First-principles data

At the r2SCAN+U level, Zn16NbW7O32 (C2) shows a mean atomic volume of 13.3 Å³/atom. According to r2SCAN+U+rVV10, Ba15SrMn8I48 (P1) has a formation energy of -1.67 eV/atom. According to DFT-r2SCAN, CuAlTeSe (Cc) has a theoretical band gap of 1.51 eV. At the DFT-r2SCAN level, a (111) slab of Fe5Pt (Cmmm) shows a specific surface energy of 2.40 J m⁻². At the DFT-r2SCAN level, LaCo8Si5 (Cm) (ISPIN = 1) shows a theoretical density of 7.36 g/cc, a cohesive energy of the solid of 5.02 eV/atom and a density of states at the Fermi level of 0.825 per eV per atom. According to r2SCAN-L, Ca6Pd5 (Immm) has a formation energy of -0.62 eV/atom. At the the study of adsorption in HSE06+D4 (starting from r2SCAN's structures) level, a (001) slab of Ti3ZnB4 (Pmmm) shows an energy of adsorption of CO from the D4-corrected HSE06 hybrid functional of -4.13 eV. At the DFT-r2SCAN level, Ba6IrO2 (C2/c) shows a max. atomic moment of 0.02 μ_B, a saturation magnetisation μ_0M_s of 0.02 T and an abs(P(E_F)) of 10 %. According to DFT-r2SCAN, a (111) slab of Ca5Rh14B10 (Fmmm) has a specific surface energy of 1.94 J m⁻². At the DFT-r2SCAN level, rock-salt ScAs (Fm-3m) shows a magnetic moment of 0.00 μ_B/atom. At the a hydrogen-like model (on r2SCAN+rVV10's band mass) level, Ga_i in Hg2Cd2ZnSe5 (I-4m2) (remark: a hydrogen-like estimate) shows an E_C − E_D of 0.00 eV and a depth of the defect's deepest level from the nearer band edge of 0.04 eV. At the DFT-r2SCAN level, rock-salt RbBr (Fm-3m) shows a modulus of rigidity of 7.1 GPa and a Young's modulus (Y) of 18.2 GPa. In the lab, it shows a shear modulus of 6.46 GPa (rock salt, single crystal, 295 K, Hill average of single-crystal constants, ultrasonic pulse) and a Young's modulus of 16.71 GPa (NaCl structure, polycrystal, 298 K, Voigt-Reuss-Hill average of single-crystal constants, from single-crystal elastic constants). At the DFT-r2SCAN level, Ba2P2TeO9 (P-1) shows a modulus of rigidity of 27 GPa and a Young's modulus (Y) of 68 GPa. According to DFT-r2SCAN, BiTa3O9 (Pnma) has an electronic contribution to the dielectric constant from r2SCAN of 5.70. At the r2SCAN+rVV10 level, MnIn3Al8Sb12 (P1) shows a magnetic moment of 0.17 μ_B/atom. According to DFT-r2SCAN, Zr3TaC2N2 (R-3m) has a theoretical density of 8.74 g/cc, an energy above the convex hull of competing phases of -3 meV per atom, a cohesive energy of the solid of 7.64 eV/atom and a density of states at the Fermi level of 0.29 per eV per atom. At the r2SCAN+rVV10 level, Mg3Rh2Cu (P-3m1) shows a theoretical density of 6.51 g/cc, an energy above the convex hull of competing phases of -8 meV per atom, a cohesive energy of the solid of 3.91 eV/atom and a density of states at the Fermi level of 0.17 per eV per atom. At the DFT-r2SCAN level, Li3Pd5 (Cmmm) shows a mean atomic volume of 14.0 Å³/atom. At the DFT-r2SCAN level, Rh3Ge7 (Im-3m) shows a magnetic moment of 0.00 μ_B/atom. At the r2SCAN+U level, CaV2O4 (P2_1/c) shows a formation energy of a surface O vacancy of 4.90 eV. According to DFT-r2SCAN, LaPtSi2 (Cmcm) has an elongation of the equilibrium morphology of 1.07, a Wulff shape flatness of 1.014, a dominant facet family's share of the equilibrium crystal shape (ECS) area of 23 %, a mean surface energy of the equilibrium morphology of 1.31 J m⁻², an E_form (5 nm NP) of -0.902 eV/atom and a particle sphericity from the Wulff construction of 0.97. At the r2SCAN+rVV10 level, La3ZnO (Imma) shows a mean atomic volume of 24.9 Å³/atom. At the r2SCAN+rVV10 level, KCu2NbSe4 (Ama2) shows a magnetic moment of 0.00 μ_B/atom. According to an estimate of Ce³⁺'s light (PBEsol ΔSCF and a learned potential's force constants), Gd2Hf2O7 (Fd-3m) has an estimated ΔE_Stokes(Ce³⁺) of 0.16 eV and an estimated PL linewidth of each Ce(III) doublet component at T = 300 K of 164 meV. At the r2SCAN+rVV10 level, B-Ta2O5 (C2/c) shows a modulus of rigidity of 79 GPa and a Young's modulus (Y) of 199 GPa. When Ta2O5 (amorphous) is measured, the Young's modulus is 140 GPa (500 nm thick deposited film, nanoindentation). When Ta2O5 (phase not stated) is measured, the shear modulus is 58 GPa (effective C44 of textured sputtered film, surface acoustic waves). According to r2SCANh, Cu16HgZn7Ge8S32 (P-42m) has a mean atomic volume of 18.7 Å³/atom. At the DFT-r2SCAN level, Sr2Zr7O16 (R-3) shows an electronic contribution to the dielectric constant from r2SCAN of 4.47. According to DFT-HSE06, scheelite SrWO4 (I4_1/a) (element: Cu) has an average binding energy per Cu atom in the voids of -2.06 eV, a relative volume change on filling with copper of 28.6 % and a theoretical E_g after Cu filling of 1.09 eV. According to DFT-r2SCAN, CuZn2AlO4 (I-42m) has a formation energy of -1.85 eV/atom. According to r2SCAN+rVV10, Pd2Se (Pnma) has a magnetic moment of 0.00 μ_B/atom. At the DFT-r2SCAN level, RhZr7Ge8O32 (I-4) shows a mean atomic volume of 10.4 Å³/atom. According to DFT-r2SCAN, Ti3GaC4 (Pm-3m) has a modulus of rigidity of 150 GPa and a Young's modulus (Y) of 372 GPa.